LiOH in P4/nmm; PET-OMat-S+D3(BJ) (machine-learned potential); volume per atom: 8.4 Å³ per atom [measured: volume = 9.08 Å³/atom (diffraction)]